Calculated properties

We ran LDA on indium gallium aluminum nitride (InGaAl2N4) (#187) (P = 4 GPa) and found that its conduction-band effective mass is 0.19 mₑ.

We ran PBE+D3(BJ) on P-AuBr and found that its lattice parameter a is 4.207 Å, its unit cell dimension c is 12.35 Å, its volumetric mass density is 8.415 g/cc, its avg. NN distance rNN is 2.485 Å, its shortest Br–X distance (X in the first shell) is 2.485 Å and its maximum first-shell bond length around bromine is 2.485 Å. In the lab, it shows a = 4.296, c = 12.146 Å (diffraction). In the lab, AuBr (phase not stated) shows a density of 7.9 g/cm³.